| crystal | space group | case | method | volume [Å³/atom] | lab value |
|---|---|---|---|---|---|
| rhombohedral MgTa3Fe8 | No. 160 | - | r2SCAN | 13.4 | - |
| tetragonal CdSc2Zr | No. 123 | - | BEEF-vdW | 23.1 | - |
| WAl2OF5 | I4mm | - | PET-OMat-S (machine-learned potential) | 19.4 | - |
| monoclinic Cs2Sn2STe2 | No. 12 | - | r2SCAN | 41.7 | - |
| monoclinic Nb2W2CN2 | No. 5 | C2 order | PET-MAD-S 1.6 (machine-learned potential) | 11.6 | - |
| orthorhombic ordered InP0.2As0.8 | No. 44 | +2.25% biaxial strain in the (100) plane | vdW-DF-cx | 29.2 | - |
| tetragonal LiMgAu8Zn2Ga4 | No. 139 | - | r2SCAN | 16.2 | - |
| orthorhombic SnPbSSe | No. 59 | - | AM05+SOC | 26.0 | - |
| NbW2Al | P4/mmm | P4/mmm order with 67% unlike pairs | PET-OMat-S (machine-learned potential) | 16.3 | - |
| tetragonal Hf2ZrSnO8 | No. 121 | - | SevenNet-0 (machine-learned potential) | 11.6 | - |
| NaLi2CrO4 | I-42m | - | r2SCAN | 11.2 | - |
| tetragonal CuGa2PS2 | No. 119 | +3% uniaxial strain along [001] | HSE06 | 19.7 | - |
| cubic potassium niobate | - | at 4 GPa | r2SCAN | 12.5 | KNbO3 (P4mm) at ambient pressure: volume 12.98 Å³/atom (diffraction) |
| rhombohedral KRuO3 | No. 148 | +3% biaxial strain in the (0001) plane | PBEsol | 14.9 | - |
| tetragonal CeCu2Si2 | No. 139 | - | PET-OMat-S (machine-learned potential) | 16.3 | volume 16.59 Å³/atom (198 K, diffraction) |
| hexagonal Ca2NiSi3 | No. 189 | - | r2SCAN | 19.6 | - |
| Sr2CuZn2Sb3 | P63/mmc | at 1.5 GPa | r2SCAN | 26.1 | - |
| monoclinic Ge4Sn2S3Se3 | No. 8 | - | PBEsol | 22.3 | - |
| C11b Ti2Pd | - | - | r2SCAN | 16.0 | volume 16.00 Å³/atom (diffraction) |
| LaCrO4 | I41/a | spins alternating (001) planes | PBEsol | 13.1 | - |
| tetragonal Ni9ZnSb2 | No. 139 | I4/mmm order with 56% unlike pairs | r2SCAN | 12.0 | - |
| Ti8Fe6IrPt | I4/mmm | -2% biaxial strain in the (110) plane | PBEsol | 12.8 | - |
| rhombohedral Sb4Se3 | No. 166 | - | rev-vdW-DF2 | 28.2 | - |
| hexagonal Ta6FeBi2 | No. 189 | - | r²SCAN-L | 18.9 | - |
| A15 V3Pd | No. 223 | +1.5% uniaxial strain along [111] | PET-OMAD-S (machine-learned potential) | 13.4 | unstrained V3Pd (Pm-3n): volume 13.96 Å³/atom (diffraction) |
| orthorhombic CTe2 (carbon ditelluride) | No. 60 | +0.8% biaxial strain in the (001) plane | r²SCAN+D3(BJ) | 35.3 | - |
| hexagonal Nb3GaC2 | No. 194 | - | SevenNet-0 (machine-learned potential) | 13.7 | - |
| monoclinic Mg2CdSn3O6 | No. 8 | - | r²SCAN+D3(BJ) | 17.2 | - |
| monoclinic ordered SrMg0.5Hg1.5 | No. 8 | - | PBEsol | 27.6 | - |
| C17H15NO4 | P1 | at 6 GPa | HSE06+D3 | 7.6 | C17H15NO4 (P1) at ambient pressure: volume 10.02 Å³/atom (293 K, diffraction) |
| orthorhombic HfTiVN4 | No. 36 | - | r2SCAN | 10.0 | - |
| Nb2AlGa | P2/c | - | PBEsol | 16.4 | - |